First-principles data

Compound; Space group; System; measured; Functional; Remark; Result
InP (indium phosphide); P42/mnm; (001) face, slab thickness = 6.2 Å; bulk InP (zinc blende, F-43m): band gap 1.34 eV (300 K); vdW-DF3-opt2; -; theoretical smallest valence-to-conduction band gap at the same k-point 0.312 eV
BaPd2Ge; R-3m; (11-20) surface, 13.1 Å film; -; r2SCAN; -; "average nearest-neighbor distance 2.719 Å; separation of the film's two opposite outermost atomic planes 11.52 Å; minimum atomic pair distance r_min 2.517 Å"
tetragonal MgF2; -; -; band gap 12.0 eV; HSE06; -; theoretical smallest valence-to-conduction band gap at the same k-point 9.395 eV
SrAg2Zn2; P4/nmm; (100) surface, 6.7 Å film; -; r2SCAN; -; "average nearest-neighbor distance 2.727 Å; separation of the film's two opposite outermost atomic planes 4.698 Å; minimum atomic pair distance r_min 2.510 Å"
BaNb2O6 (barium niobium oxide); C2/m; neutral Cu in an interstitial position (Cu_i), 27-atom supercell; undoped BaNb2O6 (C2221): band gap 3.77 eV (powder, diffuse reflectance); DD-r2SCANH; -; "theoretical largest eigenvalue gap in the neighborhood of the Fermi level 2.478 eV; theoretical energy separation between the highest filled and lowest empty states 1.673 eV; total magnetization of the cell 0.999 μB; largest single-site spin moment (m_max) 0.656 μB"
CsLaCdTe3 (cesium lanthanum cadmium telluride); Cmcm; -; a = 4.639, b = 16.702, c = 12.168 Å (293 K, diffraction, on the paper's own axes); r2SCAN; -; "lattice constant a 4.698 Å; unit cell dimension b 17.05 Å; lattice parameter c 12.30 Å"
BaIn2O4 (barium indium oxide); P21/m; -; BaIn2O4 (monoclinic, P21/c): band gap 2.8 eV (powder, diffuse reflectance); GW (G₀W₀@HSE06); -; theoretical band gap E_g 4.15 eV
Ca3MgIn4 intermetallic; P4/mmm; (110) face, slab thickness = 10.5 Å; -; HSEsol; doubtful: the cells may differ in a second way, such as a distortion that only some of them made, so their differences needn't come from the stated change; density of states N(E) averaged over approximately E_F ± 0.2 eV 0.405 states/eV per atom
MgInAl; P4/nmm; (100) surface, 7.7 Å film; -; HSE06; doubtful: it includes the strain energy of another functional's geometry; γ_surf 0.64 J/m^2
NaAg2TlSe2 (sodium silver thallium selenide); P-3m1; (11-20) face, slab thickness = 11.1 Å; -; PBEsol; -; electron affinity χ 4.10 eV
CoSb2-type IrN2; -; -; -; GW (G₀W₀@HSE06); -; "theoretical largest eigenvalue gap in the neighborhood of the Fermi level 1.096 eV; theoretical energy separation between the highest filled and lowest empty states 1.096 eV"
NbSi; P213; neutral Si vacancy, 32-atom cell; -; HSE06; -; density of states N(E) averaged over approximately E_F ± 0.4 eV 0.395 states/eV per atom
Mg4Rh2Ag3; P-3m1; neutral Rh vacancy, 36-atom cell; -; TM; -; density of states N(E) averaged over approximately E_F ± 0.4 eV 0.338 states/eV per atom
Sc2TaNbO8 (scandium tantalum niobium oxide); C2; neutral missing Sc atom (v_Sc) (site 1 of 2), 24-atom supercell; -; r2SCAN+D3(BJ)-ATM; -; "total magnetization of the cell 3 μB; largest single-site spin moment (m_max) 0.639 μB"
HgZn2SSe2; Cm; Sb replacing Se (Sb_Se) (next to 2 Hg and 2 Zn), on 1 of 12 sublattice sites; -; r2SCAN; -; "lattice constant a 13.57 Å; unit cell dimension b 3.980 Å; lattice parameter c 5.846 Å; average nearest-neighbor distance at the 4-coordinate dopant site 2.643 Å; change in average atomic volume 1.020 %"
C15 UAl2; -; -; -; LDA; -; "density of states N(E) averaged over approximately E_F ± 0.4 eV 1.897 states/eV per atom; near-E_F spin polarization 35.66 %; largest single-site spin moment (m_max) 1.734 μB"
AgNCO; P21/m; P replacing O (P_O), on 1 of 8 sublattice sites; -; N12; doubtful: it includes the strain energy of another functional's geometry; substitutional energy 1.46 eV
Cd2Hg2ZnS5 (cadmium mercury zinc sulfide); Cm; (010) face, slab thickness = 8.1 Å; -; HSE12s; -; ionization potential 6.50 eV
Ti8Ta intermetallic; I4/mmm; (100) face, slab thickness = 8.7 Å; -; HSE06; doubtful: it includes the strain energy of another functional's geometry; γ_surf 1.99 J/m^2
2H-ZnS; -; Se replacing Zn (Se_Zn), on 1 of 18 sublattice sites; undoped ZnS (2H, P63mc): band gap 3.91 eV (2 K, gap at Gamma); HSE06; -; "theoretical largest eigenvalue gap in the neighborhood of the Fermi level 2.377 eV; theoretical energy separation between the highest filled and lowest empty states 2.377 eV"
NbPd4 intermetallic; I4/m; -; -; HSE06; -; theoretical band gap E_g 0.00 eV
Ni3Sn2In intermetallic; Cmcm; -; -; PBEsol; -; atomic volume 16.8 Å³ per atom
ZrTa2Ir2Ga2 intermetallic; R-3m; neutral Ir antisite on the Ta site (Ir_Ta), 28-atom supercell; -; vdW-DF-C09; -; density of states N(E) averaged over approximately E_F ± 0.4 eV 0.473 states/eV per atom
Ti3TaMo8 intermetallic; Immm; (001) face, slab thickness = 4.8 Å; -; HSE06; -; density of states N(E) averaged over approximately E_F ± 0.2 eV 0.753 states/eV per atom
Y4ZnGa3 intermetallic; Imm2; (100) face, slab thickness = 4.0 Å; -; BEEF-vdW; doubtful: it includes the strain energy of another functional's geometry; γ_surf 1.21 J/m^2
V5Pd; C2/m; (100) surface, 13.3 Å film; -; r2SCAN+SOC; -; E_vac − E_F 3.98 eV
TiGeTe4; Cmc21; -; -; HISS+SOC; -; "theoretical smallest valence-to-conduction band gap at the same k-point 0.925 eV; direction-averaged hole mass m_h (harmonic mean) 0.377 mₑ"
Mo2SSe3; Pmm2; neutral missing Se atom (v_Se) (site 3 of 3), 48-site supercell, all Δμ = 0 relative to the elemental phases; -; HSE06; doubtful: it includes the strain energy of another functional's geometry; defect formation enthalpy ΔH_f 2.84 eV
SnSeTe; C2/m; (110) surface, 3.8 Å film; -; r2SCAN; doubtful: it includes the strain energy of another functional's geometry; γ_surf 0.01 J/m^2
RuCoNi2Al4 intermetallic; P4/mmm; neutral Ni antisite on the Co site (Ni_Co), 32-site supercell, all Δμ = 0 relative to the elemental phases; -; GAM; doubtful: it includes the strain energy of another functional's geometry; defect formation enthalpy ΔH_f -0.22 eV
L12 PtNi3; -; Ga replacing Ni (Ga_Ni), on 1 of 24 sublattice sites; -; SCAN+rVV10; -; "density of states N(E) averaged over approximately E_F ± 0.4 eV 1.055 states/eV per atom; near-E_F spin polarization -68.56 %; total magnetization of the cell 21.7 μB; largest single-site spin moment (m_max) 0.937 μB"
Sc4Se3S3; C2/m; -; -; HSE06+D3; -; atomic volume 23.0 Å³ per atom